Computed values

CsAgCl2 (Cmcm) by DFT-HSE06 -> computed energy band gap 3.83 eV [experimental value: optical gap = 4.17 eV (powder, UV-vis spectrum)]